Computed values

Calculations on SrN$_6$ in #70 (at 7.5 GPa) with MN12-SX yield a calculated bandgap energy of 5.06 eV.
Calculations on MgH$_4$O$_2$Br$_2$ in #12 with GW (G0W0@r2SCAN) yield a calculated bandgap energy of 7.46 eV.
Calculations on Cd2MgS2Te in Imm2 with DFT (LDA) yield a calculated bandgap energy of 1.08 eV.
Calculations on SnRu in #221 with TM yield a calculated bandgap energy of 0.00 eV.
Calculations on Pt$_6$NbTi in #123 (on the lattice of TiNbRu6) with DFT (LDA) yield a calculated bandgap energy of 0.00 eV.
Calculations on Cr3Si-type PtTi$_3$ (-1% biaxial strain in the (111) plane) with DFT-HSE06 yield a calculated bandgap energy of 0.00 eV. As measured, unstrained PtTi3 (A15, Pm-3n) has a band gap of 0 eV (a metal, no gap).
Calculations on Al$_3$Ga$_4$PAs$_6$ in #160 (-1.5% uniaxial strain along [0001]) with rSCAN yield a calculated bandgap energy of 1.31 eV.
With HSE12, we obtain for L12 SnNi$_3$ a calculated bandgap energy of 0.00 eV. Experiment gives SnNi3 (P63/mmc) a band gap of 0 eV (metallic, no gap).
With DFT-r2SCAN, we obtain for ordered Sr$_2$OI$_{0.5}$Br$_{1.5}$ in #8 a calculated bandgap energy of 4.07 eV.
With PBEsol+D3(BJ), we obtain for Cu$_5$Ge in #65 (on the lattice of Cu5Si) a calculated bandgap energy of 0.00 eV.
Calculations on Sn2PbSiO8 in Imm2 (on the lattice of Sn2GeSiO8) with DFT (LDA) yield a calculated bandgap energy of 1.53 eV.
With r2SCAN+rVV10, we obtain for NiCuO$_2$ in #12 (+0.5% biaxial strain in the (001) plane) (remark: doubtful) a calculated bandgap energy of 0.34 eV. Measurements on NiCuO2 (phase not stated) find a band gap of 2.4 eV (sol-gel film, grain size 115 nm).
With PBEsol+DMFT, we obtain for FeB in #187 a calculated bandgap energy of 0.00 eV. Experiment gives FeB (Pnma) a band gap of 0 eV (a metal, no gap).
With HISS, we obtain for PbMgSnSe3 in Imm2 a calculated bandgap energy of 0.85 eV.
With r2SCANh, we obtain for Mg2Hg3STe4 in R3m a calculated bandgap energy of 0.39 eV.
With DFT-PBEsol, we obtain for Zn$_3$BeTe$_4$ in #215 (+1.5% biaxial strain in the (111) plane) a calculated bandgap energy of 1.55 eV.
Calculations on wurtzite InP in #186 (-0.75% uniaxial strain along [1-100]) with r2SCAN0 yield a calculated bandgap energy of 2.44 eV. As measured, InP (P63mc) has a band gap of 1.42 eV (nanostructure, 300 K, photoluminescence).
With N12, we obtain for Sn$_3$Pb$_5$ in #160 a calculated bandgap energy of 0.00 eV.
With GW (G0W0@r2SCAN), we obtain for ordered Ba$_{0.5}$Sr$_{1.5}$MgSb$_2$ in #8 a calculated bandgap energy of 1.70 eV.
With HSEsol+SOC, we obtain for GaHg$_2$AgTe$_4$ in #121 (on the lattice of AgCd2GaTe4) a calculated bandgap energy of 0.20 eV.
With HISS, we obtain for BaBi2S6 in P-31m a calculated bandgap energy of 1.18 eV.
Calculations on SnRuNb$_6$ in #200 with DFT-HSE06 yield a calculated bandgap energy of 0.00 eV.
Calculations on InGaPAs in Pmm2 (-3.6% uniaxial strain along [001], other dimensions held) with DFT-HSE06 yield a calculated bandgap energy of 1.39 eV.
Calculations on MnSiO$_3$ in #148 (+0.8% biaxial strain in the (0001) plane) with DFT-HSE06 yield a calculated bandgap energy of 5.21 eV.